compound & space group & system & theory & remark & result & measured \\
\hline
Ti5V7 & P-3m1 & Ta at the Ti position (next to 6 V), substituted fraction x = 1/15 & r²SCAN & - & density of states N(E) averaged over approximately E_F ± 0.4 eV 1.843 states/eV per atom & - \\
PtSbAs & P213 & neutral Pt on the As site, 48-atom cell, μ_i = μ_i(pure element) & PET-OMAD-S+D3(BJ) (machine-learned potential) & - & formation energy E_f 1.9 eV & - \\
InGaAl2S6 & R3 & - & PET-OMat-S (machine-learned potential) & - & G_VRH 36.50 GPa; polycrystalline Young's modulus (Hill) 95.69 GPa; highest Γ-point phonon frequency of the simulation cell 359.4 cm⁻¹; mixing energy relative to InAlS3 and GaAlS3 in the R3c structure 3.983 meV per atom; Poisson's ratio from the Hill-averaged bulk and shear moduli 0.311; longitudinal sound velocity v_l (polycrystalline) 5.947 km s⁻¹ & - \\
RhAgTe4 & P2/m & Cu substituting for Ag, 1 in 4 & optPBE-vdW & - & density of states N(E) averaged over approximately E_F ± 0.4 eV 0.377 states/eV per atom & - \\
Ag3HfF7 & Cm & Cl at the F position (site 2 of 5), x_Cl = 3.57% & HSE & - & calculated largest energy gap near the Fermi level 3.100 eV; calculated HOMO-LUMO gap 3.100 eV & - \\
Pt5Pd4(0 1 0) & Immm & thickness t = 12.4 Å & EAM (force field) & - & E_surf 2.2 J/m2 & - \\
RuRhCo & P3m1 & neutral Ru on the Co site, 27-atom cell, μ_i = μ_i(pure element) & GGA-PBEsol & - & formation energy E_f -0.1 eV & - \\
Ga2Al4N3P3 & P3m1 & neutral vacancy on the Ga sublattice (3-fold site), periodic cell with 48 atoms & r²SCAN & - & average displacement of first-nearest-neighbor atoms away from the defect site 0.344 Å; maximum host-atom displacement 0.349 Å & - \\
rhombohedral chromium(III) selenide & - & Co at the Cr position (site 2 of 3), x_Co = 12.5% & r²SCAN & - & lattice parameter a 6.308 Å; cell parameter along the c axis 17.27 Å; doped-site bond distance d_avg, averaged over the 6 nearest neighbours 2.476 Å; relative change in mean atomic volume -2.988 % & - \\
Sc4Rh5In(1 1 0) & P4/mmm & thickness t = 9.1 Å & HSE12 & - & calculated energy band gap 0.0 eV & - \\
TiV2Si6 & C222 & neutral vacancy on the Si sublattice (next to 5 Si, 3 Ti and 2 V), periodic cell with 36 atoms & HSE & - & density of states N(E) averaged over approximately E_F ± 0.4 eV 0.313 states/eV per atom & - \\
BaIr2 & P4332 & - & GGA-PBEsol & - & formation energy -0.2 eV per atom & - \\
Ca3WN3(0001) & P63/m & thickness t = 5.0 Å & LDA & - & calculated energy band gap 0.0 eV & - \\
YAu2 & I4/mmm & (001) surface, 13.4 Å film & LDA & doubtful: it includes the strain energy of another functional's geometry & E_surf 1.6 J/m2 & - \\
Fe3Ni20B6 & Fm-3m & neutral B on the Ni site (12-fold site), 29-atom cell, μ_i = μ_i(pure element) & r²SCAN & doubtful: it includes the strain energy of another functional's geometry & formation energy E_f 1.3 eV & - \\
nickel diselenide (NiSe2) & I41/amd & (0 0 1) surface, thickness t = 9.7 Å & GGA-PBEsol & - & E_surf 0.5 J/m2 & - \\
TiNbC2(1 1 0) & P4/mmm & thickness t = 4.4 Å & PET-MAD-S 1.6 (machine-learned potential) & - & E_surf 2.0 J/m2 & - \\
Cd2HgS2Te & I-4m2 & - & GGA-PBEsol & - & lowest Γ-point phonon frequency excluding acoustic modes (imaginary reported as negative) 34.75 cm⁻¹ & - \\
MgPb4S2Se3 & Cm & - & r²SCAN & - & lattice parameter a 7.264 Å; lattice parameter b 4.193 Å; cell parameter along the c axis 17.57 Å & - \\
Ir8Rh2Co & C2/m & - & r2SCAN+rVV10 & - & density of states N(E) averaged over approximately E_F ± 0.4 eV 0.979 states/eV per atom; spin polarisation near the Fermi level 1.82 %; largest local magnetic moment (spin contribution) 1.905 Bohr magnetons & - \\
D022 niobium trialuminide & - & Cu at the Al position (site 2 of 2), substituted fraction x = 1/27 & r2SCAN+rVV10 & - & substitutional energy 0.8 eV & - \\
WMoSSe3 & Pm & freestanding sheet, number of layers: 1 & PET-MAD-S 1.6+D3(BJ) (machine-learned potential) & - & cleaving energy 0.4 J/m2 & - \\
Ba5SrTa2N6 & Amm2 & - & r²SCAN & - & V/N 23 Å³/atom & - \\
alpha-tin selenide & Pnma & - & LDA & - & calculated energy band gap 0.5 eV & band gap 0.9 eV (orthorhombic GeS type) \\
Cs2TlSb & Imm2 & (010) surface, 9.4 Å film & PBEsol+D3(BJ) & - & CBM depth below vacuum 2.0 eV & - \\
Sr8Sb5S & I-4 & neutral Sr self-interstitial, 28-atom cell, μ_i = μ_i(pure element) & HSE & doubtful: it includes the strain energy of another functional's geometry & formation energy E_f -0.5 eV & - \\
Cs2RbFeF6 & Fm-3m & (110) surface, 13.0 Å film & HISS & - & largest local magnetic moment (spin contribution) 4.325 Bohr magnetons & - \\
zinc-blende magnesium selenide & F-43m & Cd at the Mg position, substituted fraction x = 1/27 & HSE & - & substitutional energy 1.3 eV & - \\
TaW2SnS8 & P3m1 & - & mBEEF & - & density of states N(E) averaged over approximately E_F ± 0.4 eV 0.207 states/eV per atom & - \\
uranium oxysulfide (UOS) & P4/nmm & (1 0 0) surface, thickness t = 7.5 Å & GGA-PBEsol & doubtful & density of states N(E) averaged over approximately E_F ± 0.2 eV 1.824 states/eV per atom; spin polarisation near the Fermi level 96.21 % & - \\
Y8Ge5Te & I-4 & neutral interstitial C, 28-atom cell, μ_i = μ_i(pure element) & SOGGA & doubtful: it includes the strain energy of another functional's geometry & formation energy E_f 0.9 eV & - \\
Cs2AgCl & Cmcm & - & GGA-PBEsol & - & bulk modulus B_0 10 GPa & - \\